DFT results

According to rSCAN, MgGeAs2 (space group I-42d) has a calculated widest gap near the Fermi level of 1.154 eV and a calculated gap between filled and empty levels of 1.154 eV. According to evGW0@r2SCAN, MgZnGa4O8 (space group R3m) has a calculated widest gap near the Fermi level of 4.726 eV and a calculated gap between filled and empty levels of 4.726 eV. As measured, Zn0.5Mg0.5Ga2O4 (alloy, spinel, Fd-3m) has an optical gap of 4.75 eV (single crystal, pseudo-direct, optical absorption). At the PBE0 level, yttrium niobate (space group P2/c, No. 13) shows a calculated widest gap near the Fermi level of 5.850 eV and a calculated gap between filled and empty levels of 5.850 eV. Experiment gives YNbO4 (monoclinic fergusonite, C2/c) a band gap of 4.55 eV (powder, UV-vis diffuse reflectance). According to HSE06 hybrid DFT, the Hf-Zr-Ni-Bi compound HfZr2Ni4Bi4 (space group Fmm2, No. 42) has a calculated widest gap near the Fermi level of 0.551 eV and a calculated gap between filled and empty levels of 0.551 eV. According to HSE06 hybrid DFT, neutral interstitial O in Rb2ThCl2I4 (space group C2/m, No. 12) (36 atoms per supercell) has a calculated widest gap near the Fermi level of 3.440 eV and a calculated gap between filled and empty levels of 3.440 eV. According to HSE06 hybrid DFT, Y6TaNbO14 (space group C2/m) has a calculated widest gap near the Fermi level of 4.702 eV and a calculated gap between filled and empty levels of 4.702 eV. According to MS0, ilmenite-type magnesium metagermanate has a calculated widest gap near the Fermi level of 4.734 eV and a calculated gap between filled and empty levels of 4.734 eV. In experiments on MgGeO3 (Pbca), the optical gap is 5.68 eV (polycrystal, 295 K, diffuse reflectance). At the HSE06 hybrid DFT level, Ga5AlP5As (space group P1) shows a calculated widest gap near the Fermi level of 1.255 eV and a calculated gap between filled and empty levels of 1.255 eV.